Formula	Space group	System	Theory	Remark	Result	expt.
zinc tungsten oxide	P2/c	(001)-oriented surface, 9.9 Å thick film	DFT-LDA	-	ionization energy 7.9 eV	-
hcp Ir	P63/mmc	(10-10) surface, 11.8 Å film	r2SCAN meta-GGA	-	mean nearest-neighbour distance 2.672 angstrom; vertical distance between the film's topmost and bottommost nuclei 9.956 angstrom; minimum nearest-neighbour distance 2.641 angstrom	-
Bi2InSbS2Te4	Pm	-	PBE+D3(BJ)	-	mean interlayer spacing ⟨d⟩ 9.672 angstrom	-
tetragonal zirconium trialuminide	-	-	PET-OMAD-S (machine-learned potential)	-	cell volume per atom 17 Å³/atom	volume 17.26 Å³/atom (diffraction)
luzonite-type InGa3P4	P-43m	-	PET-OMat-S (machine-learned potential)	-	cell volume per atom 22 Å³/atom	-
WMoS2Se2	P-6m2	As substituting for S, under +1.5% of biaxial strain in the (0001) plane (on the ordered crystal's own axes), 25% As	RPBE	doubtful	net spin magnetisation per cell 0.071 μB; largest on-site spin moment 0.057 μB	-
zinc monosulfide	R3m	(11-20)-oriented surface, 5.8 Å thick film	DFT (PBE)	-	specific surface energy 0.4 J/m^2	-
In2SeS	P3m1	isolated sheet, 2 layers thick	PBE+D3(BJ)	-	mean nearest-neighbour distance 2.593 angstrom; thickness between the outermost atoms 13.48 angstrom; mean interlayer spacing ⟨d⟩ 8.205 angstrom	-